Simulation summary

compound	symmetry	system	functional	remark	result	measured
VAgSrO4	#11	Zn dopant on an Ag site, 1 in 4	r2SCAN meta-GGA	doubtful: it relaxed to a cell whose proportions differ from the given one's by over 8%	substitution energy -0.40 eV	-
Ru2Ag3AuO10	Pmm2	-	r²SCAN+D3(BJ)	-	volume 14.6 Å³ per atom	-
SrSiO3	Pm-3m	Ta substituting for Sr, 1 in 7	DD-r²SCANH	doubtful: the moment doesn't fit the electron count, so bands are partly filled on this k-mesh	calculated widest gap near the Fermi level 3.081 eV; calculated gap between filled and empty levels 0.000 eV; net spin moment of the cell 1.5 μB; largest spin moment on one atom 1.262 μB	-
Al2Ga3In2P7	#160	Tl dopant on an In site (site 1 of 2), 25% Tl	LAK	-	calculated widest gap near the Fermi level 1.513 eV; calculated gap between filled and empty levels 1.513 eV	-
Sn3Ge5Si4	#8	In dopant on a Sn site (next to 3 Ge and 1 Sn), 1 in 9	SevenNet-0 (machine-learned potential)	-	substitution energy 0.20 eV	-
RuHfSb	#216	neutral antisite Sb on the Ru sublattice, 24-atom cell	SOGGA	-	density of states within about 0.4 eV of the Fermi level 0.443 states/eV per atom	-
NiRh3	#221	(111) slab, 10.7 Å film	HSE06 hybrid DFT	-	density of states within about 0.2 eV of the Fermi level 0.559 states/eV per atom; spin polarisation near the Fermi level -41.01 %; largest spin moment on one atom 1.266 μB	-
FeZnPO5	#2	Sb dopant on a P site, 1 in 4	DFT-LDA	-	net spin moment of the cell 0.000 μB; largest spin moment on one atom 3.912 μB	-
Li2RbSbBr6	#148	Cd dopant on a Sb site, 1 in 4	r2SCAN meta-GGA	-	calculated widest gap near the Fermi level 3.373 eV; calculated gap between filled and empty levels 0.000 eV	-
Sn3Zn4SiP8	#5	-	PET-MAD-S 1.6 (machine-learned potential)	-	volume 21.7 Å³ per atom	-
Mn2Rb3Br7	#139	neutral Rb vacancy (12-fold site), 24-atom cell, from the pure elements	HSE06 hybrid DFT	not the ground state; doubtful: it includes the strain energy of another functional's geometry	defect formation energy 4.71 eV	-
In3AgAu6	#11	(100) slab, 8.2 Å film	GGA-PBEsol	-	work function 4.40 eV	-
Cr2CaSrO8	#119	(100) slab, 7.4 Å film	r²SCAN+rVV10	-	surface energy 0.44 J/m²	-
Pd2SrBaP2	#164	Se dopant on a P site, 1 in 8	r2SCAN meta-GGA	-	density of states within about 0.4 eV of the Fermi level 0.495 states/eV per atom	-
NbTaSc2Ge2	-	(001) surface slab, about 15 Å thick, with Ti for the outermost Sc	PBEsol+SOC	-	net moment 0.09 μB per atom	-
Al2AsSb	#156	neutral Sb vacancy (site 1 of 2), 32-atom cell	r2SCAN meta-GGA	doubtful	net spin moment of the cell 0.964 μB	-
InPd6YGd	#156	-	GGA-PBEsol	-	calculated band gap 0.00 eV	-
Zr2Sn3S7Se3	Cm	sheet, 1 layer	TM	-	electron affinity 5.22 eV	-
Al4PAs3	#6	neutral P vacancy, 32-atom cell	HSE06 hybrid DFT	-	calculated widest gap near the Fermi level 0.816 eV; calculated gap between filled and empty levels 0.440 eV; net spin moment of the cell 1 μB; largest spin moment on one atom 0.088 μB	-
CoFeAu2F12	#2	-	TASK	-	net moment 0.56 μB per atom	-
RhIr4Mo5	#123	(110) slab, 3.9 Å film	PBEsol+DMFT	-	largest lasting moment of a d shell in the paramagnet 0.129 μB; largest instantaneous moment of a d shell 1.798 μB; mass enhancement of the quasiparticles 1.090	-
MnMgSi	#129	(100) slab, 5.7 Å film	DFT-LDA	doubtful: it includes the strain energy of another functional's geometry	surface energy 1.79 J/m²	-
zirconium silicate	#31	-	mBEEF	-	volume 11.1 Å³ per atom	ZrSiO4 (I41/amd): volume = 10.93 Å³/atom (diffraction)
Ni2PdCoFe4	#6	neutral Pd vacancy (next to 2 Co, 8 Fe and 3 Pd), 48-atom cell, from the pure elements	GGA-PBEsol	-	defect formation energy 2.33 eV	-